LiLa4AuO8 (Cmmm): theory against experiment

Volume. Measurements give 14.80 Å³/atom (diffraction). Calculations give 14.04 Å³/atom with SevenNet-0+D3(BJ) (machine-learned potential), 14.99 Å³/atom with DFT (PBE), 13.23 Å³/atom with DFT (LDA), 13.85 Å³/atom with vdW-DF-cx, 14.95 Å³/atom with PET-OMat-S (machine-learned potential), 14.76 Å³/atom with DFT (r2SCAN), 14.42 Å³/atom with DFT (PBEsol) and 14.54 Å³/atom with r²SCAN+D3(BJ).